Calculations on Mg4Rh6GaP6 (Im-3m) with PBEsol yield a cell volume per atom of 14.7 Å³ per atom.
With r2SCAN, we obtain for Mn4SiB4 (Immm) a cell volume per atom of 8.7 Å³ per atom.
Calculations on Co2Ni3Te (P63/m) with r2SCAN yield a cell volume per atom of 13.6 Å³ per atom.
With r2SCAN, we obtain for TbP (Fm-3m) a cell volume per atom of 23.1 Å³ per atom. In the lab, it shows a volume of 23.00 Å³/atom (diffraction).